Simulation summary

PET-OMat-S (machine-learned potential) run on monoclinic CdMnO2 [C2/m, #12] (remark: doubtful) finished: average volume per atom = 13 Å³ per atom
RPBE run on Zn3As2 [Pn-3m], at 1.5 GPa (remark: doubtful) finished: electronic DOS in a window of about ±0.2 eV centered on the Fermi energy = 0.130 states/eV per atom
PBE+U run on monoclinic KFe3Al8O17 [Cm, #8] finished: average volume per atom = 12 Å³ per atom
DFT-LDA run on half-Heusler YNiBi finished: VRH Poisson's ratio = 0.250, longitudinal acoustic velocity (polycrystalline average) = 4.419 km/s, vt (polycrystal) = 2.550 km/s, θD^el = 304.6 K
PBE+D3(BJ) run on trigonal Mg3Hg3Se2Te4 [P3m1, #156] (remark: doubtful: it includes the strain energy of another functional's geometry) finished: formation energy = -0.5 eV/atom
GGA-PBEsol run on wurtzite CuH, -2% biaxial strain in the (10-10) plane finished: frequency of the lowest Γ-point optical mode (negative values denote imaginary frequencies) = 96.06 cm⁻¹
PET-OMat-S (machine-learned potential) run on tetragonal Nb2CN [P4/mmm, #123] finished: average volume per atom = 11 Å³ per atom
GGA-PBE run on rhombohedral Mg2TiSiO6 [R3, #146], -2.4% uniaxial strain along [0001] finished: theoretical smallest direct gap = 3.526 eV
GGA-PBE run on Hf3BC2 [I4/mmm], at 16 GPa finished: lattice constant a = 3.264 angstrom, unit-cell parameter c = 13.81 angstrom, theoretical density = 12.87 g cm⁻³, average nearest-neighbor distance = 2.269 angstrom
BLYP run on tetragonal TiNiAl2 [I4/mmm, #139], +1.5% uniaxial strain along [001] finished: magnetic moment = 0.3 μB/atom
DFT-LDA run on orthorhombic YNbCoAu [Amm2, #38] finished: electronic DOS in a window of about ±0.2 eV centered on the Fermi energy = 0.534 states/eV per atom, mean magnitude of the group velocity on the Fermi surface = 3.428 10⁵ m/s
GGA-PBE run on rhombohedral PbGe [R-3m, #166] finished: average volume per atom = 29 Å³ per atom
r²SCAN run on tetragonal Fe2PtNi5 [P4/mmm, #123] finished: electronic DOS in a window of about ±0.2 eV centered on the Fermi energy = 0.595 states/eV per atom, spin polarization near the Fermi level = -55.34 %, largest local magnetic moment (spin contribution) = 3.240 μB
rev-vdW-DF2 run on hexagonal Ni2PBr [P-6m2, #187], on the lattice of Cu2PBr finished: average nearest-neighbor distance = 2.292 angstrom, average distance from the Ni site to the atoms in its nearest-neighbour shell = 2.329 angstrom
LAK run on orthorhombic HfNb2TiO8 [Cmm2, #35], +3% uniaxial strain along [001] (remark: doubtful) finished: electronic DOS in a window of about ±0.4 eV centered on the Fermi energy = 0.573 states/eV per atom
HSE06@PBE run on rhombohedral AlBN2 [R3m, #160], +2% biaxial strain in the (0001) plane finished: theoretical band-gap energy = 4.6 eV
optB86b-vdW run on orthorhombic Ta2NbP3 [Amm2, #38] finished: electronic DOS in a window of about ±0.2 eV centered on the Fermi energy = 0.165 states/eV per atom
GGA-PBEsol run on ideal β-cristobalite SiO2 (remark: doubtful) finished: reciprocal of the direction-averaged inverse hole effective mass = 1.545 m0
PBE+D3(BJ) run on trigonal Hf2S3Se [P-3m1, #164] finished: reciprocal of the direction-averaged inverse hole effective mass = 0.307 m0
DFT-LDA run on orthorhombic BaCu3O4 [Cmmm, #65] finished: average volume per atom = 14 Å³ per atom; vs experiment: volume = 14.97 Å³/atom (diffraction)
PET-OMat-S+D3(BJ) (machine-learned potential) run on rhombohedral Mg5S2Se2Te [R3m, #160] finished: formation energy = -1.2 eV/atom
GGA-PBEsol run on tetragonal SnGe [I-4m2, #119], at 4 GPa finished: ΔV/V0 = -5.109 %
MEAM (force field) run on tetragonal MnFeNi6 [P4/mmm, #123], +1.2% biaxial strain in the (110) plane finished: average volume per atom = 11 Å³ per atom
GGA-PBEsol run on tetragonal Hf2TiC3 [I4/mmm, #139] finished: theoretical band-gap energy = 0.0 eV
r²SCAN run on tetragonal AlPO4 [I-4, #82], -0.75% biaxial strain in the (001) plane finished: frequency of the lowest Γ-point optical mode (negative values denote imaginary frequencies) = 131.5 cm⁻¹
AM05 run on cubic V6GaSi [Pm-3, #200] finished: electronic DOS in a window of about ±0.2 eV centered on the Fermi energy = 1.621 states/eV per atom, spin polarization near the Fermi level = -10.04 %, largest local magnetic moment (spin contribution) = 0.164 μB
GGA-PBEsol run on ZrS2 [P21/c] finished: theoretical density = 4.329 g cm⁻³, average nearest-neighbor distance = 2.521 angstrom, lattice constant a = 6.042 angstrom, lattice constant b = 6.346 angstrom, unit-cell parameter c = 6.299 angstrom, β angle of the conventional unit cell = 99.28 degrees; vs experiment: ZrS2 (phase not stated): density = 3.87 g/cm³ (hexagonal)
DFT-LDA run on Cr [Im-3m] finished: average volume per atom = 11 Å³ per atom; vs experiment: volume = 11.99 Å³/atom (diffraction)
rSCAN run on orthorhombic PtNi2 [Immm, #71] finished: electronic DOS in a window of about ±0.2 eV centered on the Fermi energy = 1.258 states/eV per atom, mean magnitude of the group velocity on the Fermi surface = 3.019 10⁵ m/s, spin polarization near the Fermi level = -76.94 %, largest local magnetic moment (spin contribution) = 0.861 μB
r²SCAN run on Ba2CdGeO5 [Pmm2], at 12 GPa finished: electronic DOS in a window of about ±0.2 eV centered on the Fermi energy = 0.152 states/eV per atom
PET-OMat-S (machine-learned potential) run on monoclinic Nb3AsP2 [Cc, #9] (remark: without LO-TO splitting) finished: highest-frequency Γ mode without LO–TO splitting = 374 cm⁻¹
GGA-PBEsol run on vacancy-ordered double perovskite Rb2SnCl6 [Fm-3m] finished: frequency of the lowest Γ-point optical mode (negative values denote imaginary frequencies) = 17.94 cm⁻¹, average high-frequency dielectric constant = 2.963, static refractive index n(0) averaged over directions = 1.721, birefringence (ne − no) = 0.000; vs experiment: refractive index = 1.665 (powder, at 589 nm, grain immersion in white light)